First-principles data

DFT (PBE) predicts that tantalum nitride (Ta₂N) (#58) has a shear modulus of 135.7 GPa and a Young's modulus of 350 GPa. In the lab, Ta2N (P63/mmc) shows a Young's modulus of 400 GPa (film, vacuum annealed at 600 C, on sapphire, nanoindentation).

r2SCAN meta-GGA predicts that BaSr2F6 (P-3m1) has a bulk modulus of 69 GPa.

r²SCAN+rVV10 predicts that Cs₆OI₂ (#225) has a volume of 53.7 Å³/atom.

r2SCAN meta-GGA predicts that Ba2Mn3CoAs4 (C2/m) has a largest atomic moment of 3.93 μB, a magnetisation of 0.00 T and a size of the spin polarisation at Fermi level of 0.0 %.

PBEsol+U+V predicts that B1 MnO (element: Mn) has a mean U by linear response of 5.86 eV, a mean V to the ligands by linear response of 0.59 eV and a d share of the valence-band top by PBEsol+U+V of 28 %.

r²SCAN+D4 predicts that S₂O₃F₄ (#1) has a volume of 14.7 Å³/atom.

r²SCAN+U gives rubidium cobalt oxide (RbCoO₂) (#33) a largest atomic moment of 2.70 μB, a magnetisation of 0.00 T and a lead of parallel spins over the best other order of -260.7 meV per magnetic atom.

r²SCAN+rVV10 predicts that SO₃Cl₅P (#1) has a density of 2.14 g/cm³, an energy above competing phases of 152 meV/atom and a cohesive energy of 3.09 eV/atom.

r2SCAN meta-GGA gives thallium cobalt oxide (TlCoO₂) (#155) a density of 7.92 g/cm³, an energy above competing phases of 110 meV/atom and a cohesive energy of 4.10 eV/atom.

r2SCAN meta-GGA predicts that LiBaP (P63/mmc) has a net magnetic moment of 0.00 μB/atom.

r2SCAN meta-GGA gives iron cobalt phosphide (Fe₅CoP₃) (#40) a largest atomic moment of 2.44 μB, a magnetisation of 1.01 T, a size of the spin polarisation at Fermi level of 50 % and a lead of parallel spins over the best other order of 27 meV per magnetic atom.

r2SCAN meta-GGA gives intermetallic LuCu₄Ag (#216) a shear modulus of 46 GPa and a Young's modulus of 122 GPa.

r2SCAN meta-GGA gives BaAuF7 (P-1) a computed least direct gap of 1.86 eV.

r²SCAN+rVV10 gives Mn₂Li₂OS₂ (#139) a density of 3.24 g/cm³, an energy above competing phases of 77 meV/atom and a cohesive energy of 4.18 eV/atom.

DFT (PBE) gives Sr2ThP2 (R-3m) a net magnetic moment of 0.00 μB/atom.

r2SCAN meta-GGA predicts that cesium silver cadmium hydride (CsAgCdH₄) (#216) has a net magnetic moment of 0.00 μB/atom.

HSE06 hybrid DFT gives thorium zirconium telluride (ThZr₂Te₆) (#148) a computed band gap of 0.67 eV.

r2SCAN meta-GGA predicts that Cu2Sb-type MnAlGe (P4/nmm) has a bulk modulus of 110 GPa.

r²SCAN+rVV10 predicts that thallium oxide (Tl₂O) (#186) has a net magnetic moment of 0.00 μB/atom.

a test of r²SCAN's magnetic order (no splitting calculated) gives FeO₂H₂F (#20) a mean altermagnetic splitting in HSE06 of 0.000 eV.

DFT (PBE) gives manganese sulfide (MnS₂) (#14) a computed least direct gap of 0.78 eV.

DFT (PBE) predicts that La3Pt4In4 (Immm) has a net magnetic moment of 0.00 μB/atom.

r2SCAN meta-GGA predicts that W2Re3Co3B4 (Pm) has a bulk modulus of 351 GPa.

r2SCAN meta-GGA predicts that gadolinium copper manganese oxide (GdCu₂MnO₆) (#12) has a formation energy of -1.77 eV/atom.

r²SCAN+D4 gives SiNH₆F₂ (#147) a volume of 9.7 Å³/atom.

r²SCAN+rVV10 predicts that barium mercury arsenide (Ba₂HgAs₂) (#58) has a formation energy of -1.03 eV/atom.

DFT (PBE) gives zirconium copper silicide (Zr₃Cu₄Si₆) (#139) a volume of 15.2 Å³/atom. Measurements on Zr3Cu4Si6 (I4/mmm) find a volume of 15.17 Å³/atom (diffraction).

r²SCAN+U predicts that NiSr₂PoO₆ (#225) has a density of 6.77 g/cm³ and an energy above competing phases of 30 meV/atom.

r2SCAN meta-GGA predicts that calcium uranium fluoride (CaUF₅) (#19) (remark: the magnetic order is undecided) has a largest atomic moment of 2.53 μB and a magnetisation of 0.35 T.

DD-r²SCANH with spin-orbit coupling gives Th₂PbO₄F₂ (#164) a computed band gap of 6.05 eV.

HSE06, on the structure from r²SCAN+U predicts that tetragonal MoBaO₄ has an electronic permittivity in HSE06 of 3.25.

HSE06 hybrid DFT predicts that lutetium aluminum fluoride (LuAlF₆) (#225) has a net magnetic moment of 0.00 μB/atom.